Crystal & Symmetry & Theory & Atomic volume [Å^3/atom] & lab value \\
\hline
Sc-Zr-Co-Ni compound ScZrCoNi & F$\bar{4}$3m, no. 216 & PBE & 16 & - \\
Au2TiIn & Fm-3m & r2SCAN & 18 & volume 17.38 Å³/atom (diffraction) \\
lanthanum cobalt technetium oxide (La$_2$CoTcO$_6$) & P2$_1$/c, no. 14 & r2SCAN+U & 13 & - \\
Mn2RhPt2 & I4/mmm & r2SCAN & 14 & - \\